According to EAM (force field), AgCuPt (space group P3m1, #156) has a min. optical phonon freq. at Γ (imag. as negative) of 64.37 cm⁻¹. According to revPBE, LaMn₂Si₂ (space group I4/mmm, #139) has a magnetic moment of 0.70 μ_B/atom. Experiment gives it a saturation moment per atom of 0.616 μB (ThCr2Si2 type, powder, 4.2 K, at 20 kOe, Faraday method). At the GGA-PBE level, fluorite-type lanthanum dihydride (-0.75% strain applied along the [001] axis) shows an atomic volume of 15.1 Å^3/atom. As measured, unstrained LaH2 (Fm-3m) has a volume of 15.00 Å³/atom (diffraction). At the HSE level, cubic caesium lead fluoride shows a calculated lowest direct band-gap energy E_dir of 3.756 eV. At the MACE-MPA-0 (machine-learned potential) level, BaTiO3 (space group Amm2) (+3% biaxial strain in the (001) plane) shows an atomic volume of 14.1 Å^3/atom. Experiment gives unstrained BaTiO3 (Amm2) a volume of 12.85 Å³/atom (diffraction). At the PET-OMat-S (machine-learned potential) level, RuGe (space group Pm3̄m, #221) (remark: without LO-TO splitting) shows a highest phonon wavenumber at q = 0 (without LO–TO splitting) of 157 cm⁻¹. According to GGA-PBEsol, magnesium monoxide (biaxially strained by +3% in the (001) plane) has a min. optical phonon freq. at Γ (imag. as negative) of 299.4 cm⁻¹, a mean electronic dielectric constant ε∞ of 3.221, a mean long-wavelength refractive index of 1.795 and a Δn (ne − no) of -0.034. Experimentally, unstrained MgO (Fm-3m) has an electronic permittivity of 3.01 and a refractive index of 1.74 (at 589 nm). At the SevenNet-0 (machine-learned potential) level, FeCoF4 (space group Cmmm) (-0.8% uniaxial strain along [010]) shows an atomic volume of 12.5 Å^3/atom. According to GGA-PBE, W₄Ti (space group R3̄m, #166) has an atomic volume of 15.9 Å^3/atom. According to MACE-MPA-0 (machine-learned potential), Nb₂RuNiSi₂ (space group R3̄m, #166) has a min. optical phonon freq. at Γ (imag. as negative) of 90.65 cm⁻¹. According to GGA-PBE, TaCo2Cu (space group P3m1) has a magnetic moment of 0.73 μ_B/atom. According to GW (G₀W₀@PBEsol), α-germanium(II) selenide has a calculated lowest direct band-gap energy E_dir of 1.181 eV. Measurements on GeSe (Pnma) find a smallest direct gap of 1.15 eV (single crystal, room-temperature absorption). According to r²SCAN+D3(BJ), WReS₂Se₂ (space group Pm, #6) has a DOS near EF (about ±0.4 eV) of 0.379 states/eV per atom. According to SevenNet-0 (machine-learned potential), PdInAl (space group F4̄3m, #216) has a formation energy from the elements of -0.50 eV per atom. At the GGA-PBE level, ordered Hf₀.₅Ti₀.₅Mo (space group P2/m, #10) (under 6 GPa) shows an atomic volume of 16.7 Å^3/atom. At the PET-OMAD-S (machine-learned potential) level, GaAlAsSb (space group R3m) (remark: without LO-TO splitting) shows a highest phonon wavenumber at q = 0 (without LO–TO splitting) of 350 cm⁻¹.